We ran MACE-MPA-0 (machine-learned potential) on perovskite magnesium metagermanate ([001] axis strained uniaxially by +1.5%) and found that its elastic strain energy is 1.882 meV/atom and its uniaxial stress (tension positive) is 4.189 GPa.

We ran PBEsol on zinc-blende ZnSe (F-43m) and found that its bulk modulus is 66 GPa. When it is measured, the bulk modulus is 62.4 GPa (zincblende).

We ran PBE on HZO (Pc) (+2.4% strain along the [010] axis, no transverse cell relaxation) (remark: doubtful) and found that its electron effective mass is 1.99 mₑ.

We ran PET-OMat-S (machine-learned potential) on Hf6ReGa2 (P-62m) and found that its elastic stiffness c44 is 69.39 GPa, its Hill-averaged Poisson ratio is 0.345, its longitudinal sound velocity vl (polycrystalline) is 3.606 km/s, its vt (polycrystal) is 1.754 km/s and its Debye temperature (elastic) is 215.9 K.

We ran HSE06@PBE on a sheet of GaAsP2 (+0.75% uniaxial strain along the shortest lattice vector) and found that its computed band gap Eg is 1.11 eV.

When Pb3Hf2TiO9 (Pm) is calculated with PBEsol, the computed lowest direct band-gap energy E_dir is 2.689 eV.

We ran PBE on In2GeO2 (C2/c) and found that its computed band gap Eg is 0.00 eV.

When GaAlAsSb (R3m) is calculated with PBE, the lowest ω_opt(Γ) (< 0 if imaginary) is 55.96 cm^-1.

We ran r²SCAN+D4 on indium phosphide (P6_3mc) (at 10 GPa) and found that its lowest ω_opt(Γ) (< 0 if imaginary) is 36.15 cm^-1 and its average high-frequency dielectric constant is 8.666. When InP (F-43m) at ambient pressure is measured, the electronic permittivity is 9.61.

We ran PBEsol on K2SnCSiO7 (P2_1/m) and found that its average distance from the K site to its 6 nearest neighbors is 2.704 Å.

When PtAgCu3 (R3m) (+2.4% (11-20) biaxial strain) is calculated with PW91, the density of states within about 0.2 eV of the Fermi energy is 0.342 states/eV per atom.

We ran LAK on GeSi2 (Cm) and found that its computed lowest direct band-gap energy E_dir is 1.083 eV.

We ran SevenNet-l3i5 (machine-learned potential) on Ti6IrPd (P-6m2) and found that its E_form is -0.41 eV/atom.

When Mn5FeSn2 (Amm2) (+2.4% biaxial strain in (010), no Poisson relaxation) is calculated with PBE, the net spin moment is 1.39 μ_B/atom.

When SiSbAsO7 (P6_3) (+2.4% (11-20) biaxial strain) is calculated with PET-MAD-S 1.6 (machine-learned potential), the mean atomic volume is 14.2 Å^3/atom.

When a sheet of scandium(III) telluride (-1% uniaxial strain along the shortest lattice vector) is calculated with HSE06, the CBM depth below vacuum is 4.45 eV.